Calculations on trigonal Se in P3121 (-2% biaxial strain in the (10-10) plane) with HSE06+D3(BJ) yield a calculated direct band gap of 2.072 eV. In the lab, unstrained Se (P3221) shows a smallest direct gap of 1.95 eV (at an unstated temperature).